Calculated properties

rev-vdW-DF2 gives tungsten-site bismuth in MoNbSe₈W₂ in P-6m2 (with 12.5% bismuth) a density of states within about 0.4 eV of the Fermi level of 0.356 states/eV per atom. PBE gives cobalt-site copper (site 1 of 2) in Al₄Co₂IrNi in Pmmm (with 25% copper) a density of states within about 0.4 eV of the Fermi level of 0.455 states/eV per atom, a net spin moment of the cell of 0.004 μB and a largest spin moment on one atom of 0.002 μB. WC predicts that AsMnRh in P-62m has a density of states within about 0.4 eV of the Fermi level of 0.526 states/eV per atom, a spin polarisation near the Fermi level of -53.79 % and a largest spin moment on one atom of 3.312 μB. Experiment gives it an ordered moment of 3.55 μB (for Mn, roughly, at 6 K, by neutron diffraction). r²SCAN+D3(BJ) gives a neutral tungsten monovacancy in ordered W₀.₅Mo₀.₅GeSi in Cmmm (simulation box of 36 atoms) a density of states within about 0.4 eV of the Fermi level of 0.126 states/eV per atom. PBE gives titanium-site zirconium in NbSi₄Ti in F222 (with 25% zirconium) a density of states within about 0.4 eV of the Fermi level of 0.287 states/eV per atom. optB88-vdW predicts that a neutral Na vacancy in Na2H in P-3m1 (27-atom cell) has a density of states within about 0.4 eV of the Fermi level of 0.168 states/eV per atom. r²SCAN+rVV10 gives MoN₄TaW₂ in P-3m1 a density of states within about 0.4 eV of the Fermi level of 0.408 states/eV per atom. r2SCAN gives Ag substituting for Mo in NbWMo in P3m1 (16.7% Ag) a density of states within about 0.4 eV of the Fermi level of 0.632 states/eV per atom. revPBE gives Nb substituting for W in HfTiW4 in F-43m (25% Nb) a density of states within about 0.4 eV of the Fermi level of 0.651 states/eV per atom. PBEsol predicts that Ba₃K in P6₃/mmc has a density of states within about 0.4 eV of the Fermi level of 1.565 states/eV per atom. PBE gives rock-salt AsLa a density of states within about 0.4 eV of the Fermi level of 0.150 states/eV per atom. revPBE+D3(BJ) predicts that InBAl2Sb4 in Pmm2 has a density of states within about 0.4 eV of the Fermi level of 0.048 states/eV per atom. PBE gives Ga₃LaPd in I-4m2 a density of states within about 0.4 eV of the Fermi level of 0.402 states/eV per atom. r2SCAN gives C₂CrN₂W₃ in Fmm2 (biaxially strained by -2.4% in the ordered crystal's own (001) plane) a density of states within about 0.4 eV of the Fermi level of 0.346 states/eV per atom. PBEsol gives ordered Sn₀.₅Ge₀.₅ in R-3m a density of states within about 0.4 eV of the Fermi level of 0.077 states/eV per atom. PBEsol predicts that a neutral vanadium monovacancy (site 2 of 2) in O₈TiV₃ in Cmmm (simulation box of 24 atoms) has a density of states within about 0.4 eV of the Fermi level of 0.089 states/eV per atom, a spin polarisation near the Fermi level of 25.67 %, a net spin moment of the cell of 0.999 μB and a largest spin moment on one atom of 0.319 μB.